## Li5 Si2 [R3̄m, no. 166]
anisotropic Eliashberg theory in r2SCAN results
superconducting transition temperature from anisotropic Eliashberg theory with the r2SCAN functional: 0.0 K

## Nb5 Si3 [I4/mcm, no. 140]
r2SCAN results
spin polarization of the current (negative for minority spin): 0.0 %
smallest principal value of the plasma frequency tensor: 3.61 eV
largest plasma energy ħω_p along any direction: 3.70 eV
product of bulk resistivity and electron mean free path: 18.3 10⁻¹⁶ Ω m²
resistivity–mean free path product along the most favorable axis: 17.6 10⁻¹⁶ Ω m²
ρ0λ along the worst transport axis: 18.8 10⁻¹⁶ Ω m²

## C1 Cl1 N1 [Pmmn, no. 59]
HSE06 results
computed VBM–CBM gap: 7.15 eV

## B2 Se4 Te1 [I4/m, no. 87]
r2SCAN+rVV10 results
atomic volume: 21.5 A^3/atom

## C3 Mo2 Tb2 [C2/m, no. 12]
PBEsol, Reuss's bound at 300 K results
bulk modulus in the Reuss approximation at room temperature calculated with the PBEsol functional: 160 GPa

## KCuO [Pnma]
the Bethe-Salpeter equation (on r2SCAN's bands) results
S1 exciton binding energy (BSE): 0.827 eV
splitting between the lowest singlet and the lowest bright exciton: 187 meV
first bright exciton's total oscillator strength: 0.57 per nm³
first bright exciton's oscillator strength in its most strongly absorbed polarisation: 1.7 per nm³
E(S1) − E(T1): 233.8 meV

## I1 Nb1 O2 [P2₁/m, no. 11]
r2SCAN results
effective mass of electrons: 0.78 m_e

## Ga1 I1 [Cmcm, no. 63]
HSE06 results
computed smallest valence-to-conduction band separation at the same k-point: 2.04 eV

## I5 Ta1 [Pnma, no. 62]
rev-vdW-DF2 results
atomic volume: 38.3 A^3/atom

## Cl6 K2 Tc1 [Fm3̄m, no. 225]
r2SCAN+rVV10 results
atomic volume: 25.4 A^3/atom

## BaSbS2F [Pmn21]
r2SCAN, static, by perturbation theory results
powder average of the second-order non-linear coefficient d at zero frequency: 399.27 pm/V
largest static nonlinear optical coefficient d for parallel polarisations: 700.48 pm/V

## Ba1 La2 Se4 [I4̄2d, no. 122]
HSE06 results
computed smallest valence-to-conduction band separation at the same k-point: 2.60 eV

## Bi2 O3 S2 Th1 [P4/nmm, no. 129]
HSE06 results
computed smallest valence-to-conduction band separation at the same k-point: 1.30 eV

## Mn2 S1 Se1 [R3̄m, no. 166]
HSE06 results
computed smallest valence-to-conduction band separation at the same k-point: 3.12 eV

## Ba1 C1 F1 O3 Rb1 [P6̄m2, no. 187]
r2SCAN results
atomic volume: 19.1 A^3/atom

## H1 Na1 O1 [Cmcm, no. 63]
r2SCAN results
remark: without LO-TO splitting
maximum zone-center phonon frequency (no LO-TO splitting): 3690 1/cm

## Br1 In1 [Pm3̄m, no. 221]
r2SCAN+rVV10 results
hole effective mass in the heaviest direction: 0.27 m_e
VB1–VB2 splitting at the VBM: 1.97 eV
minimum energy separation to the next conduction band for states near the CBM: 3.71 eV
smallest energy separation to the next band among states near the valence band maximum: 1.86 eV
heavier-carrier mean m*: 0.27 m_e

## Ca1 N1 Sr1 [R3m, no. 160]
PBEsol results
electrical resistivity of a square nanowire 8 nm wide at room temperature: 28.9 micro-ohm cm

## YHCl [R-3m]
r2SCAN+rVV10 results
width of the transparency window above the lowest plasmon: 2.17 eV
photon-energy span of the hyperbolic band: 0.24 eV
CIELAB chroma C*ab: 4
L* colour parameter: 63
a*: 2
colour coordinate b*: 4

## Be1 Hf2 Ni1 Si2 [P6̄m2, no. 187]
r2SCAN results
formation enthalpy: -0.69 eV/atom

## B1 F4 Li1 [C222₁, no. 20]
r2SCAN results
maximum longitudinal piezoelectric constant e33: 0.20 C/m2
largest transverse piezoelectric stress coefficient e31,f of a film clamped in plane: 0.21 C/m2
maximum energy harvesting figure of merit e31,f²/ε: 1.6 GPa
hydrostatic piezoelectric coefficient dh: 0.0 pC/N
maximum thickness-shear electromechanical coupling coefficient k²: 16.4 %

## Mo3 Re1 [Fm3̄m, no. 225]
isotropic Eliashberg theory in r2SCAN results
Tc (iso. Eliashberg, r2SCAN): 13.2 K
experimental value: Mo0.75Re0.25 (Mo-base solid solution, Im-3m): superconducting temperature = 9.8 K (single crystal)

## Mo1 Se4 W1 [P6̄m2, no. 187]
HSE06 results
computed VBM–CBM gap: 1.69 eV
experimental value: Mo0.5W0.5Se2 (monolayer, P63/mmc): optical gap = 1.57 eV (monolayer, 300 K, photoluminescence)

## B1 Br1 O3 Pb1 Zn1 [P3, no. 143]
r2SCAN results
mass density: 4.96 g/cm3
E_hull (compound itself excluded from the hull): 15 meV per atom
crystal binding energy relative to isolated atoms: 4.74 eV/atom

## As1 Ba2 Cl1 [P6₃/mmc, no. 194]
G0W0@r2SCAN (with r2SCAN's spin-orbit coupling added) results
smallest direct bandgap in single-shot GW (G₀W₀) with spin–orbit effects: 2.37 eV
smallest vertical gap minus band gap by single-shot GW including spin-orbit effects: 0.07 eV

## Ag1 Au2 Cs1 S2 [C2/m, no. 12]
r2SCAN+rVV10 results
computed VBM–CBM gap: 1.77 eV

## ScNbGe [P4/nmm]
r2SCAN results
atomic volume: 19.0 A^3/atom

## In1 Li2 Mn1 O4 [P4/mmm, no. 123]
r2SCAN results
largest atomic magnetic moment: 3.28 μ_B
saturation magnetic polarisation Js: 0.00 T
magnitude of the spin polarisation P at the Fermi energy: 0.0 %
E(lowest non-FM order) − E(FM): -27 meV per magnetic atom

## Ca2 H4 Pd1 [I4/mmm, no. 139]
r2SCAN+rVV10 results
mass density: 3.69 g/cm3
E_hull (compound itself excluded from the hull): 153 meV per atom
crystal binding energy relative to isolated atoms: 3.11 eV/atom
electronic density of states at the Fermi level N(EF): 0.38 per eV per atom

## C1 Ca1 I3 N1 S1 [P1̄, no. 2]
derived from perturbation theory for the dielectric response (r2SCAN) results
in-plane birefringence Δn: 0.975

## Bi1 Br1 [C2/m, no. 12]
r2SCAN+rVV10 results
formation enthalpy: -0.53 eV/atom

## Be1 F5 K3 [I4/mcm, no. 140]
r2SCAN, of the electrons alone, at long wavelengths results
birefringence: 0.001
refraction index: 1.403